First-principles data

## NdTmO2Te (I4mm)
DFT-r2SCAN results
remark: 4f levels left out
calculated VBM–CBM gap: 1.65 eV

## Ni3InC (Cmcm)
DFT-r2SCAN results
calculated VBM–CBM gap: 0.00 eV

## Na2Lu4Si9ON16 (Cm)
DD-r²SCANH with spin-orbit coupling results
calculated VBM–CBM gap: 4.52 eV

## NdSe2 (P21/c)
r²SCAN+rVV10 results
remark: 4f levels left out
calculated VBM–CBM gap: 0.15 eV

## AlF₁₂LiSn₂ (P1̄)
DFT-r2SCAN results
calculated VBM–CBM gap: 5.66 eV

## Ga2AlN3 (I-4m2)
DFT-HSE06 results
calculated VBM–CBM gap: 3.72 eV
observed: Ga2AlN3 (alloy, P63mc): band gap = 4.09 eV (film, photoluminescence peak)

## AlAsSeZn (R3m)
HSE06+D3 results
calculated VBM–CBM gap: 2.56 eV

## Cs2Ge2O3 (I213)
DFT-HSE06 results
calculated VBM–CBM gap: 2.40 eV

## CeMgZr3N6 (Cmc21)
DFT-r2SCAN results
calculated VBM–CBM gap: 0.56 eV

## CsF₄Gd (Cmcm)
DFT-HSE06 results
calculated VBM–CBM gap: 8.09 eV

## BiNaTe₂ (Fd3̄m)
DFT-HSE06 results
calculated VBM–CBM gap: 1.77 eV

## BaCaO₄Ti (P2₁/c)
DFT-r2SCAN results
calculated VBM–CBM gap: 4.79 eV

## barium platinate (P6₃/mmc)
DFT-r2SCAN results
calculated VBM–CBM gap: 0.45 eV

## BiCuS (P1)
HSE06 with spin-orbit coupling results
calculated VBM–CBM gap: 0.00 eV

## Y12Ta2WTcO28 (P2)
DFT-r2SCAN results
calculated VBM–CBM gap: 1.55 eV

## GeIn₃Pd₄ (R3)
DFT-PBEsol results
calculated VBM–CBM gap: 0.00 eV

## pyrochlore Lu2Ge2O7 (Fd-3m)
G0W0 with spin-orbit coupling results
calculated VBM–CBM gap: 5.84 eV

## As₂K₃Mg₃Sb (Cmme)
DFT-HSE06 results
calculated VBM–CBM gap: 1.91 eV

## NiO₂₄Ti₁₁ (Pmma)
r²SCAN+U results
calculated VBM–CBM gap: 0.79 eV

## AuIn₇O₂₄Y₈ (P1̄)
r²SCANh results
calculated VBM–CBM gap: 2.71 eV

## AgGaTe₄Zn₂ (I4̄2m)
DFT-r2SCAN results
calculated VBM–CBM gap: 1.21 eV

## F₄TeW (I4mm)
DD-RSH-CAM with spin-orbit coupling results
calculated VBM–CBM gap: 4.36 eV

## As₃₂Ge₈PbSi₈Zn₁₅ (P4̄), treated as non-magnetic
r²SCANh results
calculated VBM–CBM gap: 0.34 eV

## B₁₆N₁₆O₆Ti₃ (P3̄)
DFT-HSE06 results
calculated VBM–CBM gap: 1.89 eV